DFT results

intermetallic AgRh3 in Pm-3m, #221 | DFT (PBE) | cell volume per atom 15 Å³ per atom
wurtzite boron phosphide | PET-MAD-S 1.6+D3(BJ) (machine-learned potential) | cell volume per atom 12 Å³ per atom; vs measured: BP (F-43m): volume 11.77 Å³/atom (diffraction)
indium in I4/mmm, #139 | PET-OMAD-S (machine-learned potential) (remark: doubtful) | cell volume per atom 26 Å³ per atom; vs measured: volume 26.14 Å³/atom (diffraction)
Nowotny–Juza lithium zinc arsenide | DFT (PBEsol) | cell volume per atom 17 Å³ per atom
Ca3PCl3 perovskite, +3% biaxial strain in the (001) plane | DFT (PBEsol) | cell volume per atom 27 Å³ per atom; vs measured: unstrained Ca3PCl3 (Pm-3m): volume 26.22 Å³/atom (diffraction)
lanthanum cobalt boride LaCo2B2 in I4/mmm, #139, +1% uniaxial strain along [001] | CHGNet 0.3.0 (machine-learned potential) | cell volume per atom 13 Å³ per atom
intermetallic MgSr in Pm-3m, #221 | PET-OMAD-S (machine-learned potential) | cell volume per atom 35 Å³ per atom
CuAu-ordered InGaP2, +2% biaxial strain in the (001) plane | DFT (LDA) | cell volume per atom 23 Å³ per atom